First-principles data

DFT (r2SCAN) run on Pd9TaMg2 (#123), neutral point defect V_Pd (site 2 of 4), 24-atom cell finished: DOS near E_F (about ±0.4 eV) = 0.571 states/eV per atom
DFT-PBEsol run on Mo2W3TaN6 (#156) finished: DOS near E_F (about ±0.4 eV) = 0.664 states/eV per atom
hybrid DFT (HSE06) run on AlNiTh (#157) finished: DOS near E_F (about ±0.4 eV) = 0.390 states/eV per atom
DFT-PBEsol run on Co3Fe5B4 (#38), point defect Mn_Fe (next to 4 B, 5 Co and 6 Fe), 1 in 15 finished: DOS near E_F (about ±0.4 eV) = 0.859 states/eV per atom, near-E_F spin polarization = -18.63 %, total magnetic moment per cell = 33.06 μB, max. atomic spin moment m_s = 1.837 μB
hybrid DFT (HSE06) run on Ru3TaSi2 (#123) (remark: doubtful: the average over energy may be far from the value at the Fermi level itself, and can even change the other way) finished: DOS near E_F (about ±0.4 eV) = 0.420 states/eV per atom
DFT (r2SCAN) run on BaFeP (P4/nmm), neutral Fe vacancy, 24-atom cell finished: DOS near E_F (about ±0.4 eV) = 0.759 states/eV per atom
DFT-PBEsol run on BeAg2SnSe4 (I-42m), B substituting for Be, 1 in 4 finished: DOS near E_F (about ±0.4 eV) = 0.208 states/eV per atom
AM05 run on θ-CuAl2 finished: DOS near E_F (about ±0.4 eV) = 0.344 states/eV per atom
r2SCAN+rVV10 run on SnGaMg2Sr2 (#11) finished: DOS near E_F (about ±0.4 eV) = 0.418 states/eV per atom
DFT-PBEsol run on Ag9Mg2Sr (#166), neutral point defect V_Sr, 48-atom cell finished: DOS near E_F (about ±0.4 eV) = 0.321 states/eV per atom
r2SCAN+SOC run on Sn3ZrS5BrTe2 (#1), middle pair finished: DOS near E_F (about ±0.4 eV) = 0.245 states/eV per atom
optPBE-vdW run on AlZn2Pt4La (#166), neutral point defect V_Pt (4-fold site), 32-atom cell finished: DOS near E_F (about ±0.4 eV) = 0.418 states/eV per atom
r2SCAN+SOC run on Bi6AuPd3Sb2 (#148) finished: DOS near E_F (about ±0.4 eV) = 0.425 states/eV per atom
hybrid DFT (HSE06) run on TiCo4Al5 (P4/mmm), Pd substituting for Co (site 2 of 2), 1 in 16 finished: DOS near E_F (about ±0.4 eV) = 0.261 states/eV per atom
vdW-DF-cx run on AuV4C2S (#187) finished: DOS near E_F (about ±0.4 eV) = 0.655 states/eV per atom
DFT-PBEsol run on Ni2As (#225) finished: DOS near E_F (about ±0.4 eV) = 0.802 states/eV per atom
DFT (r2SCAN) run on ThSi2-type YSi2 (#141), point defect Au_Si, 1 in 20 finished: DOS near E_F (about ±0.4 eV) = 0.390 states/eV per atom
r2SCAN-L run on Ir4InSe8 (I-4m2) finished: DOS near E_F (about ±0.4 eV) = 0.531 states/eV per atom
vdW-DF3-opt2 run on ordered TiVGe0.5Si0.5 (#99), neutral point defect v_Ge, 24-atom cell finished: DOS near E_F (about ±0.4 eV) = 0.800 states/eV per atom
HSEsol run on AlGaCuHf (#47), neutral point defect H_i, 32-atom cell finished: DOS near E_F (about ±0.4 eV) = 0.242 states/eV per atom
DFT-PBEsol run on Ga3CoLa3Ge2 (#157), neutral point defect Ga_La, 27-atom cell finished: DOS near E_F (about ±0.4 eV) = 0.506 states/eV per atom, total magnetic moment per cell = 0.000 μB, max. atomic spin moment m_s = 0.000 μB
DFT-PBEsol run on SnGa3Cu4La2 (#115) finished: DOS near E_F (about ±0.4 eV) = 0.549 states/eV per atom
BEEF-vdW run on InRhIrZr (#119), neutral point defect V_Ir, 32-atom cell finished: DOS near E_F (about ±0.4 eV) = 0.381 states/eV per atom
r2SCAN+D4 run on Al6Ba5 (#187), neutral point defect Ba_i, 33-atom cell finished: DOS near E_F (about ±0.4 eV) = 0.552 states/eV per atom
v2-sregTM run on Zr2Be17 (#166) finished: DOS near E_F (about ±0.4 eV) = 0.162 states/eV per atom
hybrid DFT (HSE06) run on InZr6Hf (#187) finished: DOS near E_F (about ±0.4 eV) = 0.602 states/eV per atom
DFT (LDA) run on GaB3N2P2 (#8), point defect In_Ga (3-fold site), 1 in 4 finished: DOS near E_F (about ±0.4 eV) = 0.098 states/eV per atom
HSE12s run on AgNiMg2 (#123) finished: DOS near E_F (about ±0.4 eV) = 0.321 states/eV per atom
vdW-DF-cx run on PdIr2Y4 (#166) finished: DOS near E_F (about ±0.4 eV) = 0.528 states/eV per atom
MS-B86bl run on Heusler AlCo2Nb finished: DOS near E_F (about ±0.4 eV) = 0.256 states/eV per atom, near-E_F spin polarization = 94.97 %, max. atomic spin moment m_s = 1.126 μB [observed: ordered moment = 0.67 μB (for Co)]
hybrid DFT (HSE06) run on TiCoSn (P63/mmc), neutral Co vacancy, 36-atom cell finished: DOS near E_F (about ±0.4 eV) = 0.589 states/eV per atom
DFT-PBEsol run on TaW4Ge2Si8 (I4/mmm) finished: DOS near E_F (about ±0.4 eV) = 0.192 states/eV per atom